Calculated properties

| crystal | symmetry | case | method | remark | result | experimental value |
|---|---|---|---|---|---|---|
| CaMgS2 | R-3m | - | r²SCAN+rVV10 | - | enthalpy of formation -2.07 eV atom⁻¹ | - |
| ScZr2Sb (102) surface | P42/mmc | - | DFT (PBEsol) | - | E_surf 1.42 J m-2 | - |
| antifluorite potassium telluride | - | - | G0W0 from r²SCAN | - | quasi-particle gap from single-shot GW 4.03 eV | - |
| Mg2AuZn | P21/m | - | r2SCAN meta-GGA | - | ρ 7.16 g cm⁻³; formation energy ΔEcp relative to the most competing phases 30 meV atom⁻¹; DOS at the Fermi level 0.29 per eV per atom | - |
| CoNi3Ge4 | Pm | - | DFT (PBEsol) | - | ρ 8.40 g cm⁻³; formation energy ΔEcp relative to the most competing phases -3 meV atom⁻¹; DOS at the Fermi level 0.32 per eV per atom | - |
| LiNb2O4 | Pnnm | - | r2SCAN meta-GGA | - | atomic volume 11.2 A^3/atom | - |
| Rb2NiO2 | I4/mmm | (001) surface | HSE06, as a correction to r²SCAN+rVV10 | about 1.0 eV more on a face of like energy | ionisation potential at the HSE06 level 4.30 eV; electron affinity χ of the lowest-energy surface calculated with HSE06 0.24 eV | - |
| FeNi2 | Immm | - | r2SCAN meta-GGA | - | enthalpy of formation -0.08 eV atom⁻¹ | - |
| BaSrNdSbO6 | F-43m | (311) surface | r2SCAN meta-GGA | - | E_surf 1.31 J m-2 | - |
| Y5Ge2Sb2 | Cmce | - | r2SCAN meta-GGA | - | ρ 5.78 g cm⁻³; formation energy ΔEcp relative to the most competing phases 8 meV atom⁻¹; cohesive energy (E_coh) 4.87 eV atom⁻¹; DOS at the Fermi level 0.77 per eV per atom | - |
| RhPd2 | I4/mmm | (105) surface | RPBE | - | vacuum work function 4.75 eV | - |
| BeZnSi2As4 | I-4 | germanium substitutional on arsenic (Ge_As) | r²SCAN, against HSE06's band edges | - | deepest defect level measured from the nearest band edge 0.24 eV; acceptor CTL w.r.t. VBM 0.24 eV; classical capture barrier 2.52 eV; peak position of the acceptor luminescence band 1.34 eV | - |
| ZrNb3N6 | P21/m | face: (3 0 -1) | r2SCAN meta-GGA | - | E_surf of the energetically most favourable (30−1) termination 1.15 J m-2; Φ_(30−1) (most stable termination) 4.59 eV | - |
| Cs2Bi4Se7 | P21/m | - | HSE06 hybrid DFT | - | calculated band gap 1.29 eV | - |
| LiAg3Au3 (21-30) surface | P63/m | - | r2SCAN meta-GGA | - | E_surf 0.88 J m-2 | - |
| CuGa2AsTe2 | I-4m2 | - | HSE06 hybrid DFT | - | calculated band gap 0.86 eV | - |
| NbW4 (11-20) surface | R-3m | - | r2SCAN meta-GGA | - | E_surf 3.29 J m-2 | - |
| KMgBO3 | P213 | - | r2SCAN meta-GGA | - | atomic volume 13.2 A^3/atom | volume 13.30 Å³/atom (295 K, diffraction) |
| ZrTaSb (001) surface | I4/mmm | - | r2SCAN meta-GGA | - | molecular H2O adsorption energy (DFT, r2SCAN) -0.72 eV | - |
| petříčekite (copper diselenide) | - | (101) face | r2SCAN meta-GGA | - | vacuum work function 5.25 eV | - |
| Cs2GeI4 | I4/mmm | - | HSE06+D3 | - | enthalpy of formation -1.15 eV atom⁻¹ | - |
| Zr2BN | Cmcm | interstitial palladium atom (Pd_i) | r2SCAN meta-GGA | - | difference in total cell magnetic moment (with minus without one interstitial Pd atom) 0.00 μB | - |
| AgZn2AlSe4 (102) surface | I-42m | - | the study of adsorption in HSE06+D4 (starting from r²SCAN's structures) | - | energy of adsorption of CO from the D4-corrected HSE06 hybrid functional -0.66 eV | - |
| CuRhTe4 | P21/c | - | r2SCAN meta-GGA | - | calculated band gap 0.00 eV | - |